GeSiN2O (P21) was studied in PET-OMAD-S (machine-learned potential), where its cell volume per atom equals 12.9 Å^3/atom.

Within PET-OMat-S (machine-learned potential), pyrargyrite (Ag3SbS3) (R3c) is found to have a cell volume per atom of 23.6 Å^3/atom. In the lab, Ag3SbS3 (R3c) shows a volume of 21.94 Å³/atom (diffraction).

rhombohedral bismuth triselenide (R$\bar{3}$m) was studied in LDA, where its cell volume per atom equals 27.0 Å^3/atom. In experiments on Bi2Se3 (R-3m), the volume is 28.38 Å³/atom (diffraction).

ordered Ta$_{0.25}$Nb$_{0.75}$N (Pmm2) (+4.5% biaxial strain in the (001) plane) was studied in SCAN, where its cell volume per atom equals 11.7 Å^3/atom.

Within PBE, scandium niobate (ScNbO$_{4}$) (P$\bar{4}$m2) is found to have a cell volume per atom of 10.8 Å^3/atom.

Within PW91, Cu1 La1 O3 Rb1 (Imm2) (at 6 GPa) is found to have a cell volume per atom of 15.1 Å^3/atom.

Within MACE-MPA-0 (machine-learned potential), Sc2In2GaN5 (R3m) (-0.5% biaxial strain in the (0001) plane) is found to have a cell volume per atom of 11.7 Å^3/atom.

Within PBEsol, ordered Mg$_{0.5}$Cd$_{0.5}$Se (R3m) is found to have a cell volume per atom of 27.2 Å^3/atom.

Fe3 O6 Te1 (R3) (+1.5% uniaxial strain along [0001]) was studied in SevenNet-0 (machine-learned potential), where its cell volume per atom equals 11.7 Å^3/atom.

Co17 Fe1 Ge8 La2 (Fmmm) was studied in PBE, where its cell volume per atom equals 13.3 Å^3/atom.

Within AM05, ordered Ge$_{0.75}$Si$_{0.25}$ (P$\bar{3}$m1) is found to have a cell volume per atom of 22.0 Å^3/atom.

Within optB88-vdW, Se1 Te1 Ti1 (P3m1) is found to have a cell volume per atom of 25.7 Å^3/atom.

Within PBE, N2 Sc1 Y1 (P2/m) is found to have a cell volume per atom of 13.2 Å^3/atom.

Te (Pm-3m) was studied in PET-OMat-S (machine-learned potential), where its cell volume per atom equals 32.9 Å^3/atom. In the lab, Te (P3221) shows a volume of 33.77 Å³/atom (diffraction).

Within rev-vdW-DF2, ordered Si$_{1.5}$Sn$_{0.5}$C (P3m1) (at 2 GPa) is found to have a cell volume per atom of 14.4 Å^3/atom.

Hf2 O8 Si1 Sn1 (P$\bar{1}$) (-0.5% biaxial strain in the (010) plane) was studied in PBEsol, where its cell volume per atom equals 11.0 Å^3/atom.

Re1 S2 Se2 W1 (P3m1) was studied in PBE+D3(BJ), where its cell volume per atom equals 18.3 Å^3/atom.

rock-salt erbium antimonide (Fm$\bar{3}$m) was studied in SevenNet-l3i5 (machine-learned potential), where its cell volume per atom equals 29.2 Å^3/atom. In the lab, ErSb (Fm-3m) shows a volume of 28.46 Å³/atom (diffraction).

Within PBEsol, Nowotny–Juza lithium zinc phosphide (+1.5% uniaxial strain along [110]) is found to have a cell volume per atom of 15.4 Å^3/atom. Experimentally, unstrained LiZnP (F-43m) has a volume of 16.08 Å³/atom (diffraction).

Within PET-OMAD-S (machine-learned potential), HfPb5C3Ge3 (P3m1) (at 4 GPa) is found to have a cell volume per atom of 21.0 Å^3/atom.

Within r²SCAN+D3(BJ), InBNP (P-6m2) is found to have a cell volume per atom of 17.3 Å^3/atom.

TiCd (P4/nmm) was studied in PBE, where its cell volume per atom equals 19.1 Å^3/atom. Measurements on it find a volume of 18.88 Å³/atom (diffraction).

GaAlAsSb (P3m1) (-0.5% biaxial strain in the (0001) plane) was studied in PBE, where its cell volume per atom equals 26.8 Å^3/atom.

Within rev-vdW-DF2, Ge2 S1 Se7 Si2 (Cm) is found to have a cell volume per atom of 22.0 Å^3/atom.